Calculated properties

According to DFT (PBEsol), GeC in P2₁/m, No. 11 (at 2.5 GPa) has a V/N of 11.7 A^3/atom.
According to DFT (r2SCAN), Mn5Co6Si in Immm (+4.5% biaxial strain in the (001) plane) has a net magnetic moment μ of 1.77 Bohr magnetons per atom.
According to DFT (PBEsol), In₂TeSe in Fmmm, No. 69 has a V/N of 28.6 A^3/atom.
According to vdW-DF3-opt2, HfTiPtS₆ in P3m1, No. 156 has a V/N of 19.8 A^3/atom.
According to hybrid DFT (HSE06), Nb4Ru5Ag in C2/m has a V/N of 15.6 A^3/atom.
At the r²SCAN+D3(BJ) level, W₂ReS₆ in P-6m2, No. 187 shows a density of states within about 0.2 eV of the Fermi energy of 0.400 states/eV per atom.
According to DFT (r2SCAN), In3BP2Sb2 in Pm has a crystallographic density Dx of 5.882 g cm⁻³, a nearest-neighbor distance averaged over all atoms of 2.379 Å, an a-axis length of 6.545 Å, a cell length b of 3.191 Å, a c of 9.101 Å and a conventional-cell β of 101.1 degrees.
At the r²SCAN+SOC level, Pd₃Nb₂S₈ in P-3m1, No. 164 shows an average electron effective mass of 1.42 m0.
At the DFT (PBEsol) level, CrAl₄ in I4/m, No. 87 (spins alternating (001) planes) shows a crystallographic density Dx of 3.718 g cm⁻³ and a nearest-neighbor distance averaged over all atoms of 2.624 Å.
At the PET-OMat-S (machine-learned potential) level, MgHf₂N in C2/m, No. 12 shows a V/N of 17.3 A^3/atom.
At the DFT-LDA level, CS₂ in P-3m1, No. 164 shows an enthalpy of formation of 1.20 eV atom⁻¹.
At the DFT (PBEsol) level, CaF₂ in P6₃/mmc, No. 194 shows a calculated lowest direct bandgap of 6.000 eV. In the lab, CaF2 (fluorite, Fm-3m) shows a smallest direct gap of 11.7 eV (single crystal, Γ15-Γ1 interband transition, above exciton peak, reflection spectra).
At the DFT-LDA level, SnMg₂F₆ in P-62m, No. 189 (-1% uniaxial strain along [0001]) shows an E(ε) − E(0) of 0.460 meV atom⁻¹ and a uniaxial stress σ (positive in tension) of -0.806 GPa.
According to DFT (r2SCAN), UCu₂P₂O₁₀ in C2/m, No. 12 (+2% biaxial strain in the (010) plane) has a calculated electronic band gap of 1.48 eV.
At the MS1 level, C₄H₆I₂N₂Zn in Cmcm, No. 63 (at 2 GPa) shows a calculated lowest direct bandgap of 4.160 eV.
At the hybrid DFT (HSE06) level, PbReF6 in R-3m shows a largest local spin magnetic moment μ_spin of 1.792 Bohr magnetons.
At the PBEsol+DMFT level, Mn₃Fe₃PtPd in P4mm, No. 99 (on the lattice of Mn3Fe3PtNi) shows a maximum dynamically screened moment of a d shell in the paramagnetic state of 3.603 Bohr magnetons and a largest unscreened (instantaneous) d-shell local moment of 3.752 Bohr magnetons.
At the DFT (r2SCAN) level, MnTe2 in P-3m1 (remark: doubtful: it includes the strain energy of another functional's geometry) shows an enthalpy of formation of -0.41 eV atom⁻¹. When MnTe2 (cubic, Pa-3) is measured, the formation enthalpy is -0.4263 eV/atom (298 K).
At the PET-OMAD-S+D3(BJ) (machine-learned potential) level, C30H18 in P21/c (at 6 GPa) shows a V/N of 7.2 A^3/atom. Experimentally, C30H18 (P21/c) at ambient pressure has a volume of 9.30 Å³/atom (100 K, diffraction).
At the AM05 level, MgLa₂Zn₃ in P4/mmm, No. 123 shows a density of states within about 0.2 eV of the Fermi energy of 0.829 states/eV per atom.
At the r²SCAN+D3(BJ) level, TiNb₃S₄Se₄ in P3m1, No. 156 shows an incompressibility of 48 GPa.
At the PET-OMat-S (machine-learned potential) level, LiFeHfZrO6 in R3 shows an incompressibility of 130 GPa.
At the DFT (r2SCAN) level, CsLiHgF₆ in P-31c, No. 163 shows an enthalpy of formation of -1.92 eV atom⁻¹.
According to MACE-MPA-0 (machine-learned potential), BaTaIrO₆ in P312, No. 149 (remark: without LO-TO splitting) has a highest optical phonon frequency at Γ of 662 cm⁻¹.